We ran G0W0@r2SCAN on magnesium orthotitanate (Mg₂TiO₄) [P4₁22] (start: r²SCAN) and found that its least direct gap by G0W0 from r2SCAN is 6.15 eV and its excess of the least direct gap over the band gap by G0W0 from r2SCAN is 0.00 eV.
We ran G0W0@r2SCAN on silicon dioxide (SiO₂) [Cm] (start: r²SCAN) and found that its least direct gap by G0W0 from r2SCAN is 9.81 eV and its excess of the least direct gap over the band gap by G0W0 from r2SCAN is 0.00 eV. As measured, SiO2 (P42/mnm) has an optical gap of 8.75 eV (single crystal, 290 K, optical absorption threshold).